DFT results

formula  space group  system  method  remark  result  lab value
Cs2MoOF5  I4mm  -3.6% biaxial strain in the (001) plane  DFT (r2SCAN)  -  atomic volume 20 Å³ per atom  -
beta-sodium disulfide  P63/mmc  +3% (0001) biaxial strain  PET-OMat-S (machine-learned potential)  -  strain energy per atom 8.396 meV per atom; mean biaxial stress (tension positive) 1.888 GPa  -
PbSnTe2  R-3m  -  hybrid DFT (HSE06)  -  calculated direct band gap 0.669 eV  -
CuIn3P2Se2  P-4m2  -  B3LYP  -  calculated energy gap 1.1 eV  -
ordered Sn0.375Ge0.375Si0.25  P3m1  -  DFT (PBEsol)  without LO-TO splitting  highest-frequency Γ mode without LO–TO splitting 428 cm-1  -
nickel orthovanadate  P-1  -  vdW-DF-cx  -  largest local magnetic moment (spin contribution) 1.478 μB  Ni3V2O8 (Cmce): ordered moment = 2.28 μB (single crystal, for Ni, 0.1 K, single-crystal neutron diffraction)
SrMgAgSn2  I-4m2  -  DFT (r2SCAN)  -  N(E) within ~0.2 eV of EF 0.214 states/eV per atom  -
titanium ditelluride  Fd-3m  -  r2SCAN+rVV10  -  N(E) within ~0.4 eV of EF 0.443 states/eV per atom  -
AgSCO3F3  R-3  -  optPBE-vdW  -  ΔHf -1.3 eV per atom  -
beta-strontium cyanamide  -  at 2 gigapascals  DFT (LDA)  -  hole conductivity effective mass (directional harmonic mean) 0.836 m₀  -
NaCdP  F-43m  -  hybrid DFT (HSE06)  -  calculated energy gap 0.9 eV  -
CaMg2PAs  P3m1  -  DFT (LDA)  -  calculated direct band gap 2.063 eV  -